First-principles data

When CrGaO<sub>3</sub> (C2/m) is calculated with HSE06, the largest local moment is 2.45 Bohr magnetons, the magnetization is 0.00 T and the energy of the lowest non-ferromagnetic order relative to the ferromagnetic state is -4 meV per magnetic atom.

We ran r2SCAN on Zn<sub>18</sub>PaLa<sub>17</sub>Si<sub>18</sub> (P-62m) and found that its largest local moment is 0.75 Bohr magnetons, its magnetization is 0.00 T, its unsigned degree of spin polarisation at E<sub>F</sub> is 0.00 % and its energy of the lowest non-ferromagnetic order relative to the ferromagnetic state is -18 meV per magnetic atom.

We ran r²SCAN+rVV10 on trigonal GdIn17SnSe8S9 (P3m1) (remark: the magnetic order is undecided) and found that its largest local moment is 6.96 Bohr magnetons, its magnetization is 0.07 T and its energy of the lowest non-ferromagnetic order relative to the ferromagnetic state is 0.0 meV per magnetic atom.

We ran r2SCAN on Ir<sub>16</sub>BeY<sub>7</sub>O<sub>48</sub> (P31m) (remark: the magnetic order is undecided) and found that its largest local moment is 0.68 Bohr magnetons, its magnetization is 0.09 T and its energy of the lowest non-ferromagnetic order relative to the ferromagnetic state is -7 meV per magnetic atom.

Experiment gives FeCuS2 (I-42d) an ordered moment of 3.57 μB (chalcopyrite, tetragonal, for Fe, 4.2 K, powder neutron diffraction). When chalcopyrite FeCuS<sub>2</sub> is calculated with r²SCANh, the largest local moment is 3.59 Bohr magnetons and the magnetization is 0.00 T.

We ran r2SCAN on V<sub>2</sub>ZrO<sub>4</sub> (P3<sub>1</sub>21) and found that its largest local moment is 1.90 Bohr magnetons, its magnetization is 0.00 T and its energy of the lowest non-ferromagnetic order relative to the ferromagnetic state is -124 meV per magnetic atom.

When Ga<sub>2</sub>Co<sub>21</sub>B<sub>6</sub> (Fm-3m) is calculated with r2SCAN, the largest local moment is 2.09 Bohr magnetons, the magnetization is 1.08 T, the unsigned degree of spin polarisation at E<sub>F</sub> is 59 % and the energy of the lowest non-ferromagnetic order relative to the ferromagnetic state is 26 meV per magnetic atom.

We ran r²SCAN+U+rVV10 on Cr<sub>4</sub>Fe<sub>2</sub>O<sub>15</sub> (C2) and found that its largest local moment is 3.90 Bohr magnetons, its magnetization is 0.00 T and its energy of the lowest non-ferromagnetic order relative to the ferromagnetic state is -6 meV per magnetic atom.